{"compound": "LaInCuTeSe2", "space_group": "Pm", "method": "r²SCAN", "V/N [Å³ per atom]": 29.1}
{"compound": "SrCd5Bi4", "space_group": "No. 164", "system": "under uniaxial strain of -1% in the [11-20] direction", "method": "vdW-DF", "calculated band gap [eV]": 0.00}
{"compound": "KYbSe2", "space_group": "P63/mmc", "method": "HSE06+BSE", "ground-state direct-exciton binding energy [eV]": 0.451, "refractive index n at 589 nm with electron-hole interaction": 2.624}
{"compound": "Ti2CoPtSi2", "space_group": "R3m", "method": "GGA-PBEsol", "V/N [Å³ per atom]": 15.6}
{"compound": "Pb5CdSe3Te3", "space_group": "No. 156", "method": "MACE-MPA-0 (machine-learned potential)", "remark": "without LO-TO splitting", "maximum zone-center phonon frequency (no LO-TO splitting) [1/cm]": 156}
{"compound": "CrFe3", "space_group": "R-3m", "method": "MEAM (force field)", "remark": "without LO-TO splitting", "maximum zone-center phonon frequency (no LO-TO splitting) [1/cm]": 270}
{"compound": "CaMg2Hf9P3", "space_group": "No. 164", "method": "LDA", "density of electronic states g(E) within roughly 0.4 eV on either side of the Fermi level [states/eV per atom]": 0.701}
{"compound": "TiTa2Mo", "space_group": "No. 71", "method": "r²SCAN", "unit cell dimension a [angstrom]": 3.250, "lattice parameter b [angstrom]": 4.626, "lattice constant c [angstrom]": 9.134, "ρ [g cm⁻³]": 12.23, "average nearest-neighbour interatomic distance [angstrom]": 2.730, "min. NN distance for Mo [angstrom]": 2.698}
{"compound": "BaZrPbO5", "space_group": "No. 15", "method": "HLE17", "lowest photon energy hν with α ≥ 10 μm⁻¹ [eV]": 2.360, "reflectance at 589 nm [%]": 18.81, "real part of the complex refractive index at 589 nm": 2.521, "k at 589 nm": 0.152, "real part of the complex refractive index at 193 nm": 1.320, "k at 193 nm": 0.752}
{"compound": "Ga6NP4As", "space_group": "No. 156", "method": "MACE-MPA-0 (machine-learned potential)", "frequency of the lowest Γ-point optical mode (negative values denote imaginary frequencies) [1/cm]": 43.17}
{"compound": "alpha-SnSe", "system": "under uniaxial strain of -1.5% in the [001] direction", "method": "r2SCAN+rVV10", "remark": "doubtful", "m_e* [m_e]": 0.20}
{"compound": "Pb3O4", "space_group": "No. 55", "system": "under uniaxial strain of +1% in the [100] direction", "method": "PET-MAD-S 1.6 (machine-learned potential)", "V/N [Å³ per atom]": 17.1, "experiment": "unstrained Pb3O4 (P42/mbc): volume = 18.20 Å³/atom (293 K, diffraction)"}
{"compound": "TaMnSe5", "space_group": "P21/m", "system": "+1.5% uniaxial strain along [010], other dimensions held", "method": "rVV10", "remark": "not the ground state", "density of electronic states g(E) within roughly 0.4 eV on either side of the Fermi level [states/eV per atom]": 0.398, "degree of spin polarisation around E_F [%]": 25.71, "maximum local spin moment [μB]": 3.463, "E_strain [meV per atom]": 1.831, "uniaxial stress (tension positive) [GPa]": 1.695}
{"compound": "Co2Fe", "space_group": "No. 140", "method": "HSE", "remark": "doubtful: it includes the strain energy of another functional's geometry", "ΔE_f [eV per atom]": 0.24}
{"compound": "C6H8N2O3", "space_group": "No. 15", "system": "under 6 GPa", "method": "rVV10", "V/N [Å³ per atom]": 7.3, "experiment": "C6H8N2O3 (C2/c) at ambient pressure: volume = 9.15 Å³/atom (120 K, diffraction)"}
{"compound": "InAl6P6Sb", "space_group": "No. 160", "method": "GGA-PBEsol", "calculated band gap [eV]": 0.00}
{"compound": "ScAu6Bi", "space_group": "No. 123", "method": "SevenNet-l3i5 (machine-learned potential)", "remark": "doubtful: it relaxed to a cell whose proportions differ from the given one's by over 8%", "bulk modulus K [GPa]": 97}
{"compound": "Ta2Co3NiSi6", "space_group": "No. 160", "system": "under 9 GPa", "method": "GGA-PBEsol", "V/N [Å³ per atom]": 13.1}
{"compound": "HfCoPdIn", "space_group": "No. 216", "method": "GGA-PBEsol", "V/N [Å³ per atom]": 15.9}
{"compound": "RuCuAl", "space_group": "Imma", "method": "PET-OMat-S (machine-learned potential)", "bulk modulus K [GPa]": 168}
{"compound": "CePdAs2", "space_group": "No. 129", "method": "PET-OMat-S (machine-learned potential)", "frequency of the lowest Γ-point optical mode (negative values denote imaginary frequencies) [1/cm]": 68.12}
{"compound": "ZrC12", "space_group": "No. 225", "method": "LDA", "ΔE_f [eV per atom]": 2.13}
{"compound": "CsCl-type LuZn", "method": "rev-vdW-DF2", "density of electronic states g(E) within roughly 0.2 eV on either side of the Fermi level [states/eV per atom]": 0.872, "average v_F [10⁵ m/s]": 4.015}
{"compound": "SiGe4C3", "space_group": "No. 121", "system": "+4.5% (100) biaxial strain, out-of-plane dimension fixed", "method": "rSCAN", "calculated band gap [eV]": 0.38}